First-principles data

At the DFT (r2SCAN) level, YbPt2Si2 (I4/mmm) shows an average volume per atom of 17.1 Å3/atom.
At the DFT (PBEsol) level, MgLu3O (Pm-3m) (+3% equibiaxial strain in (111)) shows a density of states N(E) averaged over approximately EF ± 0.2 eV of 0.564 states/eV per atom, a strain energy per atom of 18.83 meV per atom and an average in-plane stress (tensile positive) of 4.815 GPa.
At the hybrid DFT (HSE06) level, LaGe5 (Immm) (+2.25% biaxial strain in the (100) plane) shows a calculated VBM–CBM gap of 0.00 eV. When unstrained LaGe5 (Immm) is measured, the band gap is 0 eV (a metal, no gap).
According to DFT (PBEsol), SrAlSiN3 (P21) has a formation enthalpy of -1.36 eV atom⁻¹.
According to DFT (PBEsol), TaNb3C2N2 (P-6m2) has a room-temperature resistivity of 32.0 μΩ cm.
According to EV93, Ga4InAs5 (I-4m2) has a harmonic average of the effective mass of holes over crystal directions of 0.112 m_e.
At the DFT (r2SCAN) level, Ga2Al3N5 (I4/mmm) shows a lattice parameter along the a axis of 2.910 Å, a c lattice constant of 20.60 Å, a crystallographic density Dx of 5.529 g/cm^3, an average nearest-neighbor distance of 2.036 Å, a minimum distance from Ga to its nearest neighbors of 2.058 Å and a longest center-to-vertex distance in the Ga coordination polyhedron of 2.081 Å.
According to PET-OMat-S (machine-learned potential), In7Pb2 (P-31m) (remark: without LO-TO splitting) has a highest Γ-point phonon frequency of 79 1/cm.
At the DFT (PBEsol) level, Cs2Li3At5 (C2/m) shows a bulk elastic modulus of 11 GPa.
At the DFT (PBEsol) level, Fe6ZnSi (P4/mmm) (using the Fe6SnSi cell parameters) shows a density of states N(E) averaged over approximately EF ± 0.2 eV of 0.889 states/eV per atom, a spin polarization P close to the Fermi level of -43.53 % and a maximum local spin moment of 2.502 Bohr magnetons.
According to SCAN, SiGe4C (P3m1) has a calculated VBM–CBM gap of 0.00 eV.
At the MS-PBEl level, Ta2WMoN4 (P3m1) (remark: doubtful: it includes the strain energy of another functional's geometry) shows a formation enthalpy of -0.49 eV atom⁻¹.
At the B3LYP level, ordered PbSnSe0.5Te1.5 (R-3m) shows a calculated minimum direct energy gap of 1.010 eV.
According to DFT (r2SCAN), ordered In0.4Ga0.2Al0.4P (I-4m2) (sheared by +1.5% between the [110] and [001] axes) has a calculated minimum direct energy gap of 1.831 eV.
According to N12, BaAg2Zn (R-3m) has an average volume per atom of 26.0 Å3/atom.
According to DFT (r2SCAN), Ti5Ge (Cmmm) has a lowest q = 0 optical phonon frequency ν_opt (minus sign if imaginary) of 152.1 1/cm.
According to HISS, Ag2CuAl (P2/m) has a density of states N(E) averaged over approximately EF ± 0.2 eV of 0.235 states/eV per atom and a mean Fermi velocity ⟨vF⟩ of 10.78 10⁵ m/s.
According to DFT (r2SCAN), BeHg4Se5 (I-4) (-2% equibiaxial strain in (001)) has a lowest q = 0 optical phonon frequency ν_opt (minus sign if imaginary) of 23.41 1/cm.
At the MS-B86bl level, NaKHgTe (F-43m) shows a harmonic average of the effective mass of holes over crystal directions of 0.535 m_e.
According to DFT (PBEsol), Co3GeAl2 (P4/mmm) has a lowest q = 0 optical phonon frequency ν_opt (minus sign if imaginary) of 125.2 1/cm.
At the hybrid DFT (HSE06) level, YSc2InN4 (I-4m2) (-1.6% equibiaxial strain in (001)) shows a calculated VBM–CBM gap of 1.73 eV.
At the DFT-LDA level, PbSi4C5 (R3m) shows a calculated VBM–CBM gap of 0.00 eV.
At the rMS-RPBEl level, In2Al (I4/mcm) shows a density of states N(E) averaged over approximately EF ± 0.2 eV of 0.411 states/eV per atom.
According to DFT (PBEsol), Sc3GaAl2N6 (P3m1) (remark: doubtful) has an electron effective mass m* of 1.13 m_e.
According to hybrid DFT (HSE06), CoC2N2S2 (C2/m) (at p = 2 GPa) has a calculated VBM–CBM gap of 2.59 eV. In experiments on CoC2N2S2 (C2/m) at ambient pressure, the band gap is 3.2 eV (powder, diffuse reflectance).
According to r2SCAN+rVV10+SOC, ordered Mg0.25Cd0.75Te (I-42m) has a formation enthalpy of -0.63 eV atom⁻¹.
At the DFT-LDA level, Ge2P3N (P21) shows a density of states N(E) averaged over approximately EF ± 0.4 eV of 0.169 states/eV per atom.
According to DFT (PBEsol), NiAs-type barium oxide (P63/mmc) (-1.2% strain applied along the [1-100] axis) has a strain energy per atom of 0.758 meV per atom and a uniaxial normal stress (compression negative) of -0.886 GPa.
According to r2SCAN+D3(BJ), Na3AuI2 (I4/mmm) (remark: without LO-TO splitting) has a highest Γ-point phonon frequency of 171 1/cm.
At the EV93 level, K2MnCl4Br2 (I4/mmm) ((001) biaxial strain, ε∥ = +2.4%, ε⊥ = 0) shows a maximum local spin moment of 3.028 Bohr magnetons.
At the DFT (PBEsol) level, LuCo2B2 (Fddd) shows a bulk elastic modulus of 194 GPa.
At the rVV10 level, MnTeF (P3m1) (remark: not the ground state) shows an average volume per atom of 20.4 Å3/atom.